Simulation summary

formula; space group; case; functional; result; measured
Y2SbTe3; P-4m2, no. 115; -; r²SCAN+rVV10; bulk modulus 66 GPa; -
Mn2MgBaO6; P-31m, no. 162; -; DFT (r2SCAN); "shear modulus 47 GPa; Young's modulus 124 GPa"; -
Gd2W3O12 (gadolinium tungstate); Pbcn, no. 60; -; derived from displacements and Berry phases for the dielectric response (r²SCAN); mean frequency of the polar vibrations 123 cm⁻¹; -
ZnBaGe3(1 1 0) surface; I4mm, no. 107; -; DFT (r2SCAN); surface energy 0.65 J/m²; -
NaW3Te3; P63/m; -; r²SCAN+rVV10; volume 24.6 Å³ per atom; -
Tc3MoSc2(11-22) surface; P63/mmc, no. 194; -; DFT (r2SCAN); work function 3.80 eV; -
BiPb2In; P4/mmm, no. 123; -; r²SCAN+rVV10; "density 10.27 g/cm³; energy above competing phases 48 meV/atom; cohesive energy 2.82 eV/atom; states at Fermi level 0.39 per eV per atom"; -
Mn6HoGe6(10-11) surface; P6/mmm, no. 191; -; DFT (r2SCAN); work function 4.50 eV; -
monoclinic tungsten trioxide; P21/c, no. 14; -; DFT (r2SCAN); volume 13.4 Å³ per atom; volume 13.22 Å³/atom (diffraction)
MoBe3N4(1 0 0) surface; P-43m, no. 215; -; DFT (r2SCAN); surface energy 2.38 J/m²; -
Be6NiCo; Fm-3m, no. 225; -; DFT (r2SCAN); formation energy -0.21 eV per atom; -
Sr2AgSc2Ge2VO12; I41/acd, no. 142; -; DFT (r2SCAN); computed band gap 2.63 eV; -
Pd2HfS6; R-3m; start: r²SCAN, carriers: electrons; G0W0 from r²SCAN; "electron mass by G0W0, in the lightest direction 0.46 mₑ; electron mass by G0W0, in the heaviest direction 1.22 mₑ; assured density-of-states mass of the electrons by G0W0 2.08 mₑ; complexity factor of the electrons by G0W0 7.1; assured complexity factor of the electrons by G0W0 6.9"; -
Cu2ScSi2; I4/mmm, no. 139; -; DFT (r2SCAN); bulk modulus 132 GPa; -
CoNi3Si8; C2/m; -; DFT-PBEsol; resistivity at 300 K 10.8 μΩ cm; -
NiFeZr2Sb2; I-42d, no. 122; temperature: 600, bands: hse06, doping: 21; r²SCAN's bands fitted to HSE06's (with spin-orbit coupling); band gap of the bands used, in HSE06 with spin-orbit coupling, negative for an overlap 0.91 eV; -
BiCaK; Pnma, no. 62; -; r²SCAN+rVV10; "density 4.29 g/cm³; cohesive energy 2.77 eV/atom"; -
GeO2 (germanium dioxide); C2/m, no. 12; -; B3LYP; formation energy -1.57 eV per atom; GeO2 (phase not stated): formation enthalpy -538 kJ/mol (298 K)
CoMgCaH6; F-43m, no. 216; -; DFT (r2SCAN); formation energy -0.39 eV per atom; -
AlGeO3; C2/m, no. 12; -; G0W0 from r²SCAN; "complexity factor of the holes by G0W0 2.4; hole mass by G0W0, in the lightest direction 0.77 mₑ; hole mass by G0W0, in the heaviest direction 2.63 mₑ; assured complexity factor of the holes by G0W0 1.9; assured density-of-states mass of the holes by G0W0 2.35 mₑ"; -
SnLaPb2TlSe4S(10-17) surface; R3m, no. 160; -; DFT (r2SCAN); surface energy 0.33 J/m²; -
Bi3Te; P-3m1, no. 164; -; r²SCAN+rVV10; "spin polarisation of the current, negative for the minority spin 0.00 %; root-mean-square Fermi velocity 5.68 10⁵ m/s; lowest plasma frequency of any direction 3.57 eV; resistivity times mean free path 22.1 10⁻¹⁶ Ω m²; resistivity times mean free path, along the best axis 22.0 10⁻¹⁶ Ω m²; resistivity times mean free path, along the worst axis 22.3 10⁻¹⁶ Ω m²"; -
MgAlBO6C; P2/c, no. 13; -; r²SCAN+rVV10; net magnetic moment 0.00 μB per atom; -
IrTh6S4; Cmcm, no. 63; -; DFT (r2SCAN); "width of the hyperbolic range of photon energy 0.00 eV; chroma C* 17; lightness L* 79; redness a* 2; yellowness b* 17; least plasma energy over polarisations 1.88 eV"; -
Sb4Se5S; P21, no. 4; -; r²SCAN+rVV10; "density 5.35 g/cm³; energy above competing phases 34 meV/atom; cohesive energy 3.04 eV/atom"; -
Ca2InO(OH)3; R3m; gap: G0W0; the Bethe-Salpeter equation (on r²SCAN's bands, from G0W0's gap), with any spin-orbit correction; photon energy of the first bright exciton, with its try's spin-orbit shift 2.37 eV; -
Pd3NaSe4; Pm-3n, no. 223; -; DFT (r2SCAN); net magnetic moment 0.00 μB per atom; -
VSiO3; R-3, no. 148; -; r²SCAN+U; computed least direct gap 3.62 eV; -
BaPtO3; P63cm; temperature: 300; Boltzmann equation in PET-MAD, on a structure that the potential relaxed and DFT didn't; "mean lattice thermal conductivity at 300 K by the Boltzmann equation in a learned potential 10.21 W/(m K); lattice thermal conductivity in its best direction at 300 K by the Boltzmann equation in a learned potential 26.11 W/(m K); lattice thermal conductivity in its worst direction at 300 K by the Boltzmann equation in a learned potential 2.26 W/(m K); ratio of the best direction's lattice thermal conductivity to the worst's at 300 K by the Boltzmann equation in a learned potential 11.57; mean lattice thermal conductivity with one isotope of each element at 300 K by the Boltzmann equation in a learned potential 10.55 W/(m K); mean width of the phonons, as a share of their frequency, at 300 K by the Boltzmann equation in a learned potential 1.13 %"; -
Na2HgCd3Te5; P-1; -; DFT (r2SCAN); net magnetic moment 0.00 μB per atom; -
BaPdS2; Cmcm; -; strained cells' stresses (r²SCAN+rVV10); longitudinal modulus, as AMSET was given it 78 GPa; -
rocksalt lead selenide; Fm-3m, no. 225; -; hybrid DFT (HSE06); "complexity factor of the holes in HSE06 3.0; hole mass in HSE06, in the lightest direction 0.07 mₑ; hole mass in HSE06, in the heaviest direction 0.07 mₑ; least vertical distance from the holes' band to the next, near its edge, in HSE06 1.58 eV; assured complexity factor of the holes in HSE06 3.0; assured density-of-states mass of the holes in HSE06 0.16 mₑ"; -